Task: estimate the MACE-MPA-0 (machine-learned potential) result for intermetallic V₅Co (Cmmm).
Answer: volume 12.9 Å³ per atom

Task: estimate the DFT-LDA result for Mg₃S₂Se (Cc).
Answer: calculated band gap 2.97 eV

Q: What does DFT-LDA give for MnCu₃Te₂Se₂ (Cmm2)?
A: The density of states within about 0.2 eV of the Fermi level is 0.433 states/eV per atom, the spin polarisation near the Fermi level is 75.03 % and the largest spin moment on one atom is 2.937 μB.

Task: estimate the vdW-DF-cx result for titanium vanadium telluride (Ti₃VTe₆) (R-3).
Answer: density of states within about 0.2 eV of the Fermi level 0.770 states/eV per atom, spin polarisation near the Fermi level 16.35 % and largest spin moment on one atom 2.106 μB

Task: estimate the HSE06 hybrid DFT result for hafnium zirconium oxide (Hf₅ZrO₃) (R3).
Answer: calculated band gap 0.00 eV

Q: What does DFT (PBEsol) give for intermetallic RuCo₄Al₅ (P4/mmm)?
A: The energy of formation is -0.62 eV per atom.

Q: What does MACE-MPA-0 (machine-learned potential) give for NbPt6Sn (P4/mmm)?
A: The volume is 16.4 Å³ per atom.

Q: What does HSE06 hybrid DFT give for intermetallic CoNiCu₃Al₅ (P4mm)?
A: The net moment is 0.08 μB per atom.

Task: estimate the HSEsol result for B20 PtAl (P213) (+1.5% uniaxial strain along [110], other dimensions held).
Answer: calculated band gap 0.00 eV
Experimentally, unstrained PtAl (P213) has a band gap of 0 eV (a metal, no gap).

Q: What does r2SCAN meta-GGA give for intermetallic Pt₃Ag₅ (Cmmm)?
A: The elastic Debye temperature is 212.5 K.

Task: estimate the HSE03 result for intermetallic Ag₅Pd₃ (P2/m) (cell parameters taken from Ag₅Cu₃).
Answer: density of states within about 0.2 eV of the Fermi level 0.268 states/eV per atom

Q: What does DFT (PBEsol) give for magnesium manganese molybdenum oxide (MgMnMo₂O₈) (P2) ((010)-plane biaxial strain: +1%)?
A: The calculated band gap is 0.46 eV.